Calculated properties

| formula | symmetry | method | remark | formation energy [eV/atom] | observed |
|---|---|---|---|---|---|
| ZrMo$_{2}$O$_{8}$ | P$\bar{3}$m1, trigonal | rev-vdW-DF2 | - | -2.53 | - |
| SrYFe$_{2}$O$_{5}$ | P4/mmm, tetragonal | OFR2 | doubtful: it includes the strain energy of another functional's geometry | -2.31 | - |
| zinc-blende SrO | - | N12 | - | -2.47 | SrO (Fm-3m): formation enthalpy = -592 kJ/mol (298 K, Kubaschewski thermochemical tables) |
| In$_{4}$AlP$_{4}$Sb | Imm2, orthorhombic | GAM | - | 0.01 | - |
| CsLaGe2O6 | P4/mmm | SevenNet-0 (machine-learned potential) | - | -1.96 | - |
| NpB$_{2}$Ge | R$\bar{3}$m, rhombohedral | PET-OMat-S (machine-learned potential) | - | 0.34 | - |
| InB$_{5}$PSb$_{5}$ | P3m1, trigonal | PBEsol | - | 0.32 | - |
| Bi$_{2}$RuAlO$_{6}$ | R$\bar{3}$, rhombohedral | r2SCAN | - | -1.67 | - |
| Pb$_{2}$AlNbO$_{6}$ | Fm$\bar{3}$m, cubic | SevenNet-l3i5 (machine-learned potential) | - | -2.09 | - |
| Ga$_{4}$Al$_{3}$P$_{2}$As$_{5}$ | Imm2, orthorhombic | HSE06 | - | -0.55 | - |
| Pd5Al | Pmmn | revTPSS | doubtful: it includes the strain energy of another functional's geometry | -0.44 | - |
| ZnHg$_{2}$S$_{2}$Se | Cmc2$_{1}$, orthorhombic | HSE06 | - | -0.45 | - |
| Mg$_{8}$Ag$_{6}$AlSn | I4/mmm, tetragonal | PBEsol | - | -0.19 | - |
| Sc$_{2}$Re$_{2}$BC$_{2}$ | P1, triclinic | r2SCAN | - | -0.49 | - |
| Mn2Fe3Pt2Ni | Pmm2 | SevenNet-l3i5 (machine-learned potential) | not the ground state | -0.10 | - |
| Al$_{4}$N$_{3}$As | Cm, monoclinic | PET-OMat-S (machine-learned potential) | - | -0.85 | - |
| Hf$_{2}$NbSnS$_{8}$ | P2/m, monoclinic | LDA | doubtful: it includes the strain energy of another functional's geometry | -1.22 | - |
| Zr$_{2}$AgNiCu$_{2}$In$_{2}$ | P$\bar{4}$m2, tetragonal | r2SCAN | - | -0.29 | - |
| NbCu$_{7}$ | Fm$\bar{3}$m, cubic | OFR2 | doubtful: it includes the strain energy of another functional's geometry | 0.23 | - |
| Ti$_{2}$RuFeO$_{6}$ | Cm, monoclinic | PBEsol | - | -1.96 | - |
| Cd2 Eu1 Sb2 | P-3m1 | HSE06 | doubtful: it includes the strain energy of another functional's geometry | -0.61 | - |
| AuCu$_{6}$In | P$\bar{6}$m2, hexagonal | PBEsol | - | -0.03 | - |
| Ba$_{2}$PbRu$_{3}$O$_{9}$ | R$\bar{3}$m, rhombohedral | r2SCAN | - | -1.73 | - |
| NbWIrCu | Pmm2, orthorhombic | MS-B86bl | doubtful: it includes the strain energy of another functional's geometry | -0.12 | - |